Calculated properties

Crystal	Symmetry	System	Functional	Remark	Result	experiment
tetragonal PbSnO2	P4/nmm, No. 129	-	r²SCAN+rVV10	-	Hill-averaged shear modulus GH 20.99 GPa; Young's modulus E in the Hill approximation 53.45 GPa; C11 90.44 GPa; C12 83.48 GPa; C13 18.52 GPa	-
orthorhombic WMoCo5Ir	Amm2, No. 38	-	BLYP	doubtful: it includes the strain energy of another functional's geometry	heat of formation -0.08 eV atom⁻¹	-
CaPbTi2O6	Pmm2	at 2.5 GPa	LDA	doubtful	mh* (harmonic average over directions) 1.399 m₀	-
cubic MnFePt6	Fm-3m, No. 225	-	r²SCAN	not the ground state; doubtful	spin polarisation in the vicinity of the Fermi level -1.36 %	-
orthorhombic KLaTi2O6	Pmm2, No. 25	-	PBEsol	doubtful	electron band mass 0.60 m₀	-
orthorhombic TiIrGe2	Pmn2_1, No. 31	in the unit cell of TiNiGe2	SCAN	-	electronic density of states near the Fermi level (within about 0.2 eV) 0.475 states/eV per atom	-
tetragonal Ba2SnTiO6	P4/mmm, No. 123	-	HSE06	-	calculated min. direct gap 3.424 eV	-
orthorhombic NbWMo2S8	Pmm2, No. 25	-	PBE+D3(BJ)	-	electronic density of states near the Fermi level (within about 0.4 eV) 0.229 states/eV per atom	-
B2 PtAl	Pm-3m	-	PET-OMAD-S (machine-learned potential)	-	V/N 14.3 A^3/atom	-
α-NaFeO2-type LiNiO2	-	+0.75% (0001) biaxial strain	PBEsol	-	mean Fermi velocity ⟨vF⟩ 1.576 10⁵ m/s; spin polarisation in the vicinity of the Fermi level 99.88 %; highest spin moment of any atom 0.746 Bohr magnetons	-
monoclinic InAlB2N4	Pm, No. 6	-	GLLB-SC	-	electron band mass 0.39 m₀	-
rhombohedral TiGe	R-3m, No. 166	in the unit cell of PbGe	rev-vdW-DF2	-	average nearest-neighbor distance 2.801 Å; mean first-shell distance at the Ti site 2.786 Å	-
orthorhombic PtCoGeSi	Pmc2_1, No. 26	under uniaxial strain of -4.5% in the [100] direction	PBE	-	electronic density of states near the Fermi level (within about 0.2 eV) 0.310 states/eV per atom; ΔE vs. the undeformed cell 8.943 meV/atom; σ_uniaxial (tensile > 0) -4.025 GPa	-
lithium niobate-type MgTiO3	-	-	HSEsol	-	calculated min. direct gap 5.198 eV	MgTiO3 (geikielite, R-3): band gap = 3.7 eV
Ga2Ru	P4/mmm	-	SevenNet-l3i5 (machine-learned potential)	-	heat of formation -0.43 eV atom⁻¹	Ga2Ru (Fddd): formation enthalpy = -123 kJ/mol (give or take 0.017, by direct synthesis calorimetry)
tetragonal Ni2ZnO4	I4_1/a, No. 88	in the unit cell of Cu2ZnO4	HSEsol	-	highest spin moment of any atom 0.882 Bohr magnetons	-
rhombohedral InGa2AlSe6	R3, No. 146	under uniaxial strain of -2% in the [0001] direction	PBEsol	-	mean strain normal to the load axis 0.517 %	-
cementite (Fe3C)	Pnma	-	PBE	-	d_max from C to its first coordination shell 2.010 Å	-
orthorhombic LiTaO3	Cmcm, No. 63	-	HSEsol	-	calculated Eg 5.18 eV	LiTaO3 (R3c): band gap = 4.8 eV (powder, UV-vis diffuse reflectance)
tetragonal Ba2ZrSnO6	P4/mmm, No. 123	-	PBE	-	V/N 14.9 A^3/atom	-
fcc Cs	-	-	PBE+D3(BJ)	-	V/N 116.5 A^3/atom	Cs (Im-3m): volume = 110.45 Å³/atom (5 K, diffraction)
PbZnSe2	I4/mcm	-	LDA	-	V/N 22.5 A^3/atom	-
monoclinic Ga5P2AsSb2	Cm, No. 8	-	PBEsol	-	V/N 23.7 A^3/atom	-
CdTe	-	under uniaxial strain of -4.5% in the [111] direction	PET-MAD-S 1.6 (machine-learned potential)	-	ΔE vs. the undeformed cell 10.11 meV/atom; σ_uniaxial (tensile > 0) -2.071 GPa	-
hexagonal AgAl	P-6m2, No. 187	+2.4% (0001) biaxial strain	PBEsol	-	lattice parameter along the a axis 3.002 Å; unit cell dimension c 4.275 Å; ρ 6.710 g/cm³; average nearest-neighbor distance 2.752 Å; smallest first-neighbour distance of silver 2.752 Å; d_max from Ag to its first coordination shell 3.002 Å	-
monoclinic In3Se2S	Cm, No. 8	-3% (001) biaxial strain	PBE+D3(BJ)	-	V/N 27.2 A^3/atom	-
trigonal CrNiSe2	P-3m1, No. 164	under uniaxial strain of +1.6% in the [1-100] direction	PBEsol	-	calculated Eg 0.00 eV	-
Gd3Cu8Pb4	P63mc	-	PBE+U	-	highest spin moment of any atom 6.970 Bohr magnetons	-
SrAl4	I4/mmm	+3% biaxial strain in the (110) plane	PBEsol	-	electronic density of states near the Fermi level (within about 0.2 eV) 0.299 states/eV per atom; ΔE vs. the undeformed cell 14.71 meV/atom; mean in-plane stress σ∥ (positive = tensile) 3.400 GPa	-
HgZnS2	P3m1	-	PET-OMat-S (machine-learned potential)	-	C44 21.23 GPa; Poisson's ratio (Voigt–Reuss–Hill average) 0.324; speed of sound (longitudinal, polycrystalline) 3.873 km/s; aggregate shear-wave velocity VS 1.977 km/s; Debye temperature ΘD from the average sound velocity 230.5 K	-
trigonal ordered In0.5Ga0.5As	P3m1, No. 156	biaxially strained by +3% in the (11-20) plane, cell otherwise fixed	PET-MAD-S 1.6 (machine-learned potential)	-	ΔE vs. the undeformed cell 19.42 meV/atom; mean in-plane stress σ∥ (positive = tensile) 3.814 GPa	-
half-Heusler TiCoSb	-	-	r²SCAN	-	V/N 16.7 A^3/atom	-